rVV10 run on Pd2PtSn (P4/mmm, no. 123), -3% isotropic strain within the (001) plane finished: atomic volume = 17 Å3/atom
HSEsol run on CaZn2AlSi (Imm2) finished: atomic volume = 18 Å3/atom
LAK run on ZrPd2Sn (Fm-3m, no. 225) finished: atomic volume = 19 Å3/atom
r2SCAN run on CuPdZnGa (F-43m, no. 216) finished: atomic volume = 14 Å3/atom
HSE06+D3(BJ) run on Pt2SSe3 (Cm, no. 8), at 6 GPa finished: atomic volume = 17 Å3/atom
HSE06 run on hexagonal VB2, uniaxial [0001] strain of -1.5% finished: atomic volume = 8 Å3/atom [expt.: unstrained VB2 (P6/mmm): volume = 7.82 Å³/atom (diffraction)]
SCAN+rVV10 run on InAsO4 (I41/a) finished: atomic volume = 11 Å3/atom
PBEsol run on Hf2ZnN (P63/mmc, no. 194), at 1.5 GPa finished: atomic volume = 15 Å3/atom
LDA run on YAgF4 (P4/mmm, no. 123) finished: atomic volume = 13 Å3/atom
BEEF-vdW run on CoCuAl (I4mm, no. 107), uniaxial [110] strain of -1.2% finished: atomic volume = 12 Å3/atom
r2SCAN run on CsKNaAu3Bi2 (R3m, no. 160) finished: atomic volume = 31 Å3/atom
PBEsol run on ZrTaN2 (P-3m1, no. 164) finished: atomic volume = 11 Å3/atom